SrCaZr2O6 (Fm-3m) by MACE-MPA-0 (machine-learned potential) => bulk modulus 159 GPa
NiAs-type PtBi (P6_3/mmc) by PBE => bulk modulus 107 GPa
chalcopyrite ZnGeP2 (I-42d) by revPBE+D3(BJ) => bulk modulus 87 GPa; vs experiment: bulk modulus 79 GPa (energy-dispersive x-ray diffraction in a diamond anvil cell)
ordered Ta0.75Nb0.25C (Pm-3m) by AM05 => bulk modulus 345 GPa
fcc Pd by PET-MAD-S 1.6 (machine-learned potential) => bulk modulus 174 GPa; vs experiment: bulk modulus 180.8 GPa (298 K, isothermal)
Cd2Zn3Te5 (R3m) by Stillinger-Weber (force field) => bulk modulus 49 GPa
MnGeO3 (R3c) by rigid-ion Morse (force field) (remark: not the ground state; doubtful) => bulk modulus 211 GPa
β-Sn3N4 (P6_3/m) by PBEsol => bulk modulus 114 GPa; vs experiment: Sn3N4 (Fd-3m): bulk modulus 158 GPa (powder, high-pressure X-ray diffraction in argon)
GeWO5 (Amm2) by PET-OMat-S (machine-learned potential) => bulk modulus 166 GPa
ordered Hg0.5Zn0.5Se (P3m1) by PBE+D3(BJ) => bulk modulus 53 GPa
ordered Sn0.625Si0.375 (P-43m) by MACE-MPA-0 (machine-learned potential) => bulk modulus 59 GPa
HfMo2N3 (P-3m1) by SevenNet-l3i5 (machine-learned potential) => bulk modulus 339 GPa
MnFeCo6 (Fm-3m) by SevenNet-l3i5 (machine-learned potential) => bulk modulus 141 GPa
CoAg3 (P-6m2) by EAM (force field) => bulk modulus 120 GPa
Mg2SnSiO6 (R3) by MACE-MPA-0+D3(BJ) (machine-learned potential) => bulk modulus 166 GPa
YSc2AlN4 (I4/mmm) by PBEsol => bulk modulus 201 GPa
Pb2CdCl6 (P3m1) by rev-vdW-DF2 => bulk modulus 19 GPa
SnCdSeTe (P4mm) by LDA => bulk modulus 51 GPa
Co2TiAg (Pmm2) by MACE-MPA-0 (machine-learned potential) => bulk modulus 116 GPa
SrCu2TiSe4 (Ama2) by PET-OMAD-S (machine-learned potential) => bulk modulus 42 GPa
L12 Ni3Fe (Pm-3m) by PBEsol => bulk modulus 223 GPa
Sc2InBN4 (P2/m) by PET-OMat-S (machine-learned potential) => bulk modulus 97 GPa
AlNbO4 (I4_1/a) by SevenNet-l3i5 (machine-learned potential) => bulk modulus 210 GPa
cubic CsPbBr3 (Pm-3m) by PBEsol => bulk modulus 22 GPa; vs experiment: CsPbBr3 (Pnma): bulk modulus 15.5 GPa
greenockite (CdS) by r2SCAN => bulk modulus 60 GPa; vs experiment: bulk modulus 62 GPa (wurtzite, 298 K)
ordered Cd0.25Mg0.75O (Pm) by CHGNet 0.3.0 (machine-learned potential) => bulk modulus 100 GPa
ordered InP0.25As0.75 (I-42m) by MACE-MPA-0 (machine-learned potential) => bulk modulus 57 GPa
zinc-blende CdTe (F-43m) by r2SCAN => bulk modulus 40 GPa; vs experiment: bulk modulus 42.4 GPa (cubic, 298 K)
WVSi (I4mm) by PET-OMat-S (machine-learned potential) => bulk modulus 216 GPa
ordered AlAs0.5Sb0.5 (Cm), ordered Cm structure with 61% unlike-atom pairs by PET-OMAD-S (machine-learned potential) => bulk modulus 57 GPa
wurtzite ZnTe (P6_3mc) by MACE-MPA-0 (machine-learned potential) => bulk modulus 47 GPa; vs experiment: ZnTe (cubic ZnS type, F-43m): bulk modulus 51 GPa (mean cation polyhedral modulus, equals crystal's by symmetry)
rock-salt YTe (Fm-3m) by LDA => bulk modulus 75 GPa; vs experiment: bulk modulus 67 GPa (powder, high-pressure energy-dispersive XRD)